First-principles data

Al$_2$Ga$_4$InSb$_7$ (space group R3m) | GGA-PBEsol | lowest optical phonon at the zone centre (negative if imaginary) 24.18 cm⁻¹ | mean lattice thermal conductivity at 300 K 12.97 W/(m K) | mean lattice thermal conductivity at 300 K with a single isotope of each element 13.14 W/(m K)
AlBGa$_2$N$_4$ (space group P$\bar{4}$2m) | DFT-LDA | hole mass (harmonic mean over directions) 0.623 m_e | shear modulus (Hill average) 141.4 GPa | Young's modulus (Hill average) 356.4 GPa | elastic constant C11 377.4 GPa | elastic constant C12 180.3 GPa | elastic constant C13 189.0 GPa
zircon scandium orthovanadate, at 2 GPa | MACE-MPA-0 (machine-learned potential) (remark: without LO-TO splitting) | highest zone-center phonon frequency 910 cm-1; vs observed: ScVO4 (I41/amd) at ambient pressure: highest zone-centre phonon = 914.2 cm⁻¹ (powder, Raman)
AsPtSr (space group I4$_1$md) | OFR2 (remark: doubtful: it includes the strain energy of another functional's geometry) | energy relative to the P63/mmc structure -13.28 meV/atom
AuBaNaTe$_2$ (space group P2/c) | optPBE-vdW | hole mass (harmonic mean over directions) 0.626 m_e | shear modulus (Hill average) 7.77 GPa | Young's modulus (Hill average) 21.00 GPa | highest zone-centre vibration of the computed cell 180.0 cm⁻¹ | Poisson's ratio (Hill average) 0.352 | longitudinal speed of sound in a polycrystal 2.471 km/s
HgCd3Te4 (space group I-42m) | r²SCAN | formation energy -0.47 eV/atom
AgCuTi$_4$Zr$_6$ (space group I4/mmm) | r²SCAN | volume 19.8 Å³/atom
CuAg (space group P-6m2), on the lattice of PdAg | r²SCAN | mean distance to the nearest neighbour 2.817 Å | mean distance from the Cu site to its 12 nearest neighbours 2.828 Å
Cu$_2$GeSTe$_3$Zn (space group Cm) | r²SCAN | lattice constant a 8.230 Å | lattice constant b 8.302 Å | lattice constant c 7.087 Å | density 5.691 g/cm³ | mean distance to the nearest neighbour 2.404 Å | β of the conventional cell 125.0 °
Hf$_2$Sn (space group I4/mmm) | r²SCAN+rVV10 | formation energy -0.37 eV/atom
In2Ga2NAs3 (space group P3m1) | DFT-LDA | volume 21.9 Å³/atom
HfN$_3$Y$_2$ (space group P$\bar{3}$m1) | r²SCAN | volume 13.4 Å³/atom
Al$_7$Hf (space group Fm$\bar{3}$m) | PET-OMat-S (machine-learned potential) | bulk modulus 100 GPa
MnSbO2I (space group P21/m) | PBEsol+SOC (remark: not the ground state) | net magnetic moment 1.00 μB/atom
SnSi7 (space group P-4m2), on the lattice of GeSi7 | GFN1-xTB (tight binding) (remark: doubtful: the gap is so narrow that the bands may be crossed or inverted) | computed smallest direct gap 0.352 eV
Al$_5$Ta (space group Amm2) | GGA-PBEsol | volume 16.1 Å³/atom
ordered Rh$_5$Zn$_{0.5}$Cd$_{0.5}$ (space group I4/mmm) | SOGGA | computed band gap 0.00 eV
NbNi4 (space group I4/m) | DFT-LDA | density of states within about 0.2 eV of the Fermi level 1.172 states/eV per atom
GaNb$_2$Ti (space group P4/mmm) | AM05 | density of states within about 0.2 eV of the Fermi level 0.972 states/eV per atom
ordered In$_{0.5}$Al$_{0.5}$Sb (space group P$\bar{4}$m2), -0.8% biaxial strain in the (001) plane | LAK | volume 33.7 Å³/atom
Zn4SSeTe2 (space group Amm2) | r²SCAN+SOC | hole mass (harmonic mean over directions) 0.237 m_e
CMo$_3$NZr (space group Imm2) | GGA-PBEsol | density of states within about 0.2 eV of the Fermi level 0.502 states/eV per atom | shear modulus (Hill average) 137.9 GPa | Young's modulus (Hill average) 349.8 GPa | Drude plasma energy (mean over directions) 3.945 eV | resistivity times mean free path, ρλ (mean over directions) 12.59 10⁻¹⁶ Ω m² | Poisson's ratio (Hill average) 0.268
ZnInAlSe3S (space group P1) | r²SCAN | mean electron effective mass 0.20 m_e
Mn2CoSn (space group F-43m), +1.2% uniaxial strain along [111] | optB88-vdW | net magnetic moment 1.87 μB/atom; vs observed: unstrained Mn2CoSn (F-43m): saturation moment per atom = 0.745 μB (polycrystal, 5 K, SQUID)